DFT-HSE06 gives Ca2Pt2CoNiP4 (space group C222) a magnetic moment of 0.20 μB/atom.
r2SCAN-L gives Pt2Cu3Ag (space group P3m1, no. 156) a formation energy of -0.07 eV/atom.
DFT-r2SCAN predicts that ThCr2Si2-type Rh2BaAs2 has a formation energy of -0.94 eV/atom.
PBEsol+DMFT gives Ni2MoMgC (space group P4/mmm, no. 123) (at the lattice parameters of MgFeNi2C) a theoretical band gap of 0.00 eV.
DFT-PBEsol gives Co3Fe2Ge (space group P-3m1, no. 164) a theoretical band gap of 0.00 eV.
SOGGA predicts that Hf3TiCN3 (space group Pm-3m) has a lowest optical phonon at the zone centre (negative if imaginary) of 153.1 cm⁻¹.
DFT (LDA) predicts that Heusler AlRu2Nb has a density of states within about 0.2 eV of the Fermi level of 0.091 states/eV per atom.
DFT-r2SCAN predicts that VPt (space group P21/m) has a density of states within about 0.2 eV of the Fermi level of 0.965 states/eV per atom and a mean Fermi velocity of 3.271 10⁵ m/s.
DFT-r2SCAN predicts that SnBePAs (space group I2_12_12_1, no. 24) has a lowest optical phonon at the zone centre (negative if imaginary) of 93.60 cm⁻¹, a mean lattice thermal conductivity at 300 K of 24.31 W/(m K) and a mean lattice thermal conductivity at 300 K with a single isotope of each element of 26.28 W/(m K).
DFT-r2SCAN predicts that BiAuRbCs (space group Ama2, no. 40) has a volume of 42.4 Å³/atom.
DFT (LDA) gives boron monoselenide (BSe) (space group P6_3mc, no. 186) a density of states within about 0.2 eV of the Fermi level of 0.373 states/eV per atom and a mean Fermi velocity of 6.274 10⁵ m/s.
rVV10 gives AgInTe2 (space group P-4m2) a volume of 35.4 Å³/atom. When AgInTe2 (I-42d) is measured, the volume is 33.02 Å³/atom (diffraction).